DFT results

Task: estimate the r2SCAN result for Zr3RhAl3Si2 in #189.
Answer: shear elastic modulus 72.8 GPa, elastic modulus 187 GPa, Poisson's ratio σ 0.29, crystallographic density Dx 5.64 g/cc, bulk modulus under hydrostatic loading 146 GPa and elastic anisotropy index Aᵁ 0.42

Q: What does r2SCAN give for BaPtAl4 in #51?
A: The product of resistivity and electron mean free path along the least favourable axis is 47.6 ×10⁻¹⁶ Ω m².

Q: What does r2SCAN give for Co12P7 in #174?
A: The logarithmic derivative of the magnetic moment with respect to volume is 2.19 and the bulk modulus under hydrostatic loading is 215 GPa.

Task: estimate the r2SCAN result for FePd4Zn3 in #123.
Answer: Fe-3d N(EF) per eV per Fe atom 1.39, Pd-4d N(EF) per eV per Pd atom 0.16 and Zn-3d N(EF) per eV per Zn atom 0.006

Q: What does r2SCAN give for Tl2CeF6 in #71?
A: The effective mass of holes in the b direction is 1.9 m_0 and the a-axis hole effective mass is 2.1 m_0.

Q: What does HSE06 give for CaCoSi2O6 in #15?
A: The highest Co on-site moment magnitude within atom-centered spheres is 2.64 μB.
In the lab, it shows an ordered moment of 3.3 μB (for Co, give or take 0.15, by neutron diffraction, on a powder).

Task: estimate the r2SCAN result for α-zirconium sulfate.
Answer: C44 35.0 GPa, C55 55.8 GPa and C66 34.6 GPa

Task: estimate the r2SCAN+rVV10 result for C8H12FeN2O4S in #26.
Answer: net magnetic moment μ 0.00 μB/atom

Task: estimate the r2SCAN + SOC result for BaV6S8 in #148.
Answer: V orbital moment for magnetization along the c axis -0.023 μB and mL(V) with spins along the a direction -0.022 μB

Q: What does r2SCAN give for LaFe6Sn6 in P6/mmm?
A: The electronic density of states N(EF) with SO coupling is 0.51 per eV per atom.

Q: What does r2SCAN give for TiRhPtCu in #216?
A: The imaginary dielectric function ε2 (interband only) at 3 eV is 27 and the imaginary dielectric function ε2 (interband only) at 5 eV is 8.8.

Task: estimate the r2SCAN result for Cu2HgSiTe2S2 in #5.
Answer: effective mass of electrons 0.13 m_0

Q: What does r2SCAN give for Mg8Pd2Zn in Cm?
A: The closest Mg–Pd contact distance is 2.67 angstrom and the closest Mg–Zn contact distance is 2.74 angstrom.

Task: estimate the r2SCAN+rVV10 result for ordered W0.25Mo0.75S2 in #187.
Answer: energy separation between the two highest valence bands 0.09 eV

Task: estimate the r2SCAN result for Sc4AsSeS2 in #10.
Answer: C11 174 GPa, C12 51.3 GPa, C13 67.0 GPa, C22 171 GPa, C23 66.7 GPa and C33 150 GPa

Q: What does HSE06 give for C16H18ClN3O2 in P-1?
A: The computed energy gap is 2.93 eV.